Computed values

[MS0] MgPdGa, slab model of the (10-10) surface, film thickness ~8 Å, plane indexed on the ordered lattice: density of states within about 0.2 eV of the Fermi energy = 0.404 states/eV per atom
[r2SCAN meta-GGA] Ti3Sn (I4/mmm), (100) surface, 6.0 Å slab: density of states within about 0.2 eV of the Fermi energy = 1.212 states/eV per atom
[SG4] Nb4Ru5Ni (C2/m): density of states within about 0.2 eV of the Fermi energy = 0.687 states/eV per atom
[BEEF-vdW] Ru2RhPt (P4mm), (110) surface, 5.7 Å slab: density of states within about 0.2 eV of the Fermi energy = 1.494 states/eV per atom
[HSE06 hybrid DFT] VPt3 (P21/m), (001) surface, 8.9 Å slab: density of states within about 0.2 eV of the Fermi energy = 0.591 states/eV per atom, DOS spin polarization near EF = 7.72 %, highest spin moment of any atom = 2.014 μB
[r2SCAN+SOC] triiron silicide (P63/mmc): density of states within about 0.2 eV of the Fermi energy = 0.534 states/eV per atom, highest spin moment of any atom = 2.290 μB, maximum absolute m_orb over all atomic sites = 0.041 μB [experimental value: Fe3Si (Fm-3m): ordered moment 2.2 μB (for Fe)]
[HSE06 hybrid DFT] PdTa2Te6 (C2/m): density of states within about 0.2 eV of the Fermi energy = 0.162 states/eV per atom
[r2SCAN meta-GGA] ZrCoSi (P21/m), (010) surface, 7.5 Å slab: density of states within about 0.2 eV of the Fermi energy = 0.734 states/eV per atom
[r2SCAN meta-GGA] Ti4AgZn, (110) film, about 8 Å thick, with Cu for the outermost Ag: density of states within about 0.2 eV of the Fermi energy = 0.769 states/eV per atom, DOS spin polarization near EF = 28.67 %, highest spin moment of any atom = 1.141 μB
[v2-sregTM] W2GeSi3 (P21/m), (001) surface, 7.9 Å film: density of states within about 0.2 eV of the Fermi energy = 0.456 states/eV per atom
[r2SCAN+SOC] MgIrAgIn (F-43m), (110) surface, 4.6 Å slab: density of states within about 0.2 eV of the Fermi energy = 0.525 states/eV per atom
[r2SCAN+SOC] PtSbSe (P3m1), (11-20) surface, 7.8 Å slab: density of states within about 0.2 eV of the Fermi energy = 0.294 states/eV per atom
[HSE06 hybrid DFT] FeCo2Ni2 (I4mm): density of states within about 0.2 eV of the Fermi energy = 0.380 states/eV per atom, DOS spin polarization near EF = -47.15 %, highest spin moment of any atom = 3.108 μB
[r2SCAN meta-GGA] Fe2Co3Ge (P-3m1), (10-10) surface, 6.9 Å slab: density of states within about 0.2 eV of the Fermi energy = 0.395 states/eV per atom, DOS spin polarization near EF = -16.05 %, highest spin moment of any atom = 3.251 μB
[HSEsol] Pd5SnSe2 (I4/mmm), nanosheet, 1L (remark: doubtful): density of states within about 0.2 eV of the Fermi energy = 0.353 states/eV per atom
[HSE06 hybrid DFT] MgAgCuIn (F-43m), (110) surface, 6.9 Å slab (remark: doubtful): density of states within about 0.2 eV of the Fermi energy = 0.300 states/eV per atom